GLLB-SC run on ordered Mg0.375Zn0.625O (Imm2), +1.5% equibiaxial strain in (010), other strain components zero finished: computed energy band gap = 3.7 eV
PET-MAD-S 1.6 (machine-learned potential) run on NbVO5 (Cm), -1.2% biaxial strain in the (001) plane finished: volume = 13 Å³/atom
PBE+D3(BJ) run on MgSn5O6 (P4mm), +2.4% equibiaxial strain in (001), other strain components zero finished: electron effective mass m* = 0.37 m0
GGA-PBEsol run on hexagonal niobium diboride finished: elastic stiffness c13 = 195.4 GPa, elastic stiffness c33 = 466.5 GPa, elastic stiffness c44 = 238.8 GPa, Poisson's ratio (Hill) = 0.207, speed of sound (longitudinal, polycrystalline) = 9.248 km s⁻¹, speed of sound (shear waves, polycrystal) = 5.622 km s⁻¹
r²SCAN run on Sc3Ga2AlN6 (Cm), at 8 gigapascals finished: volume = 12 Å³/atom
GGA-PBE run on PbGeSi4N8 (Pm) (remark: without LO-TO splitting) finished: highest phonon wavenumber at q = 0 (without LO–TO splitting) = 971 cm^-1
GGA-PBE run on Pb2ZrNbO6 (Pmm2) finished: heat of formation = -2.2 eV atom⁻¹
GGA-PBE run on MnPtGa (P63/mmc), -1.6% isotropic strain within the (0001) plane finished: total magnetic moment per atom = 1.1 μB per atom; vs expt.: unstrained MnPtGa (Ni2In type, P63/mmc): saturation moment per atom = 1.05 μB (powder, magnetometry)
rigid-ion Morse (force field) run on ordered Zr0.5Ti0.5O2 (R-3m) finished: bulk modulus = 261 GPa; vs expt.: Zr0.5Ti0.5O2 (columbite-type (alpha-PbO2), disordered cations, Pbcn): bulk modulus = 144 GPa (ceramic, 300 K, high-pressure x-ray diffraction)
GFN1-xTB (tight binding) run on ordered Sn0.25Si0.25Ge0.5 (P31m), +3% equibiaxial strain in (0001), other strain components zero finished: elastic strain energy = 18.71 meV per atom, average in-plane stress (tensile positive) = 3.641 GPa
HSE06@PBE run on CaCdAsI (Pmm2), +1% uniaxial strain along [001] finished: computed lowest direct bandgap = 2.036 eV
optB88-vdW run on ordered Zr0.5Hf0.5O2 (I-4m2), -1.5% isotropic strain within the (001) plane finished: electron effective mass m* = 0.68 m0
GGA-PBEsol run on ScPb2TaO6 (Pmm2), +1% isotropic strain within the (001) plane (remark: without LO-TO splitting) finished: highest phonon wavenumber at q = 0 (without LO–TO splitting) = 724 cm^-1; vs expt.: unstrained ScPb2TaO6 (Fm-3m): highest zone-centre phonon = 823 cm⁻¹ (single crystal, Raman scattering)
MACE-MPA-0 (machine-learned potential) run on CuAlC2O6 (R-3), -0.75% biaxial strain in the (0001) plane finished: volume = 10 Å³/atom
r²SCAN run on hafnium(IV) silicate (HfSiO4) (Cmmm) finished: computed lowest direct bandgap = 2.512 eV
GGA-PBE run on TaTiRe2 (P2/m), -0.5% isotropic strain within the (001) plane finished: lattice parameter a = 2.769 Å, b = 4.357 Å, c-axis length = 5.273 Å, calculated density = 15.87 g/cm3, ⟨dNN⟩ = 2.682 Å, shortest Ti nearest-neighbour distance = 2.674 Å